First-principles data

crystal & space group & functional & V/N [Å3/atom] & experiment \\
\hline
orthorhombic Ba₂FeInO₅ & Imma & r2SCAN+U & 15.9 & - \\
HgSe & R-3 & r2SCAN+rVV10 & 32.8 & HgSe (F-43m): volume 28.07 Å³/atom (diffraction) \\
hexagonal Lu₂Fe₃Co & P6₃/mmc & r2SCAN & 15.6 & - \\
SrMn2O4 & P2/c & r2SCAN+U+rVV10 & 13.2 & - \\
tetragonal LiRhSiO₄ & P4₁22 & r2SCAN & 9.6 & - \\
FeNb2O6 & P42/mnm & r2SCAN+U & 11.6 & FeNb2O6 (Pbcn): volume 11.43 Å³/atom (diffraction) \\
Sc2CI & P63/mmc & r2SCAN & 18.9 & - \\
La3InB & Pm-3m & r2SCAN & 30.6 & - \\
trigonal RbLiSiF₆ & P312 & r2SCAN & 14.6 & - \\
hexagonal PaRh₆SbAs₃ & P6̄m2 & r2SCAN & 16.4 & - \\
cubic Sr₂HgSn & Fm3̄m & PBE & 33.3 & - \\
AgPdCrF6 & R3 & PBE & 14.5 & - \\
cubic CaCu₄Mn₃O₁₂ & Im3̄ & r2SCAN & 9.7 & - \\
cubic Fe₃Co₄Cu & Im3̄m & r2SCAN & 11.3 & - \\
tetragonal Li₂BaSb₂ & I4/mmm & r2SCAN+rVV10 & 26.8 & - \\
LiBeAs & P4/nmm & r2SCAN & 14.4 & volume 14.57 Å³/atom (diffraction) \\